First-principles data

- B1 zirconium mononitride, under uniaxial strain of +0.5% in the [110] direction: r2SCAN meta-GGA average volume per atom 12.1 Å³/atom [observed: unstrained ZrN (Fm-3m): volume = 11.99 Å³/atom (diffraction)]
- fluorite-type platinum dialuminide (Fm-3m): MEAM (force field) average volume per atom 17.6 Å³/atom [observed: volume = 17.20 Å³/atom (diffraction)]
- C15 Laves phase TaV<sub>2</sub>, (001) biaxial strain, ε = +3%: PW91 average volume per atom 15.5 Å³/atom [observed: unstrained TaV2 (Fd-3m): volume = 15.29 Å³/atom (diffraction)]
- wurtzite cadmium(II) selenide (P6<sub>3</sub>mc), (0001) biaxial strain, ε = -1%: PBE+D3(BJ) average volume per atom 28.6 Å³/atom [observed: unstrained CdSe (P63mc): volume = 28.05 Å³/atom (diffraction)]